C<sub>6</sub>H<sub>5</sub>NO<sub>2</sub> (P-1), P = 2 GPa by r2SCAN+D3(BJ) (remark: doubtful: two programs disagree under rVV10) => V/N 8 Å^3/atom; vs lab value: C6H5NO2 (P-1) at ambient pressure: volume = 9.91 Å³/atom (295 K, diffraction)
Cr2 W3 (P4/mmm) by PET-OMat-S (machine-learned potential) => V/N 14 Å^3/atom
Pd1 Tl6 (P4/mmm) by hybrid DFT (HSE06) => V/N 28 Å^3/atom
As1 Cu3 S4 (Pc) by DFT-PBEsol => V/N 18 Å^3/atom; vs lab value: As1 Cu3 S4 (Pmn21): volume = 18.27 Å³/atom (diffraction)
Au1 N2 Nb1 (R-3m) by DFT (LDA) => V/N 13 Å^3/atom
As3 Ga7 P2 Sb2 (Cm) by DFT-PBEsol => V/N 23 Å^3/atom
MoWSi4 (P4/nmm) by MACE-MPA-0 (machine-learned potential) => V/N 14 Å^3/atom
C1 Mo1 Pb1 Ti1 (P6<sub>3</sub>mc) by r2SCAN+SOC => V/N 16 Å^3/atom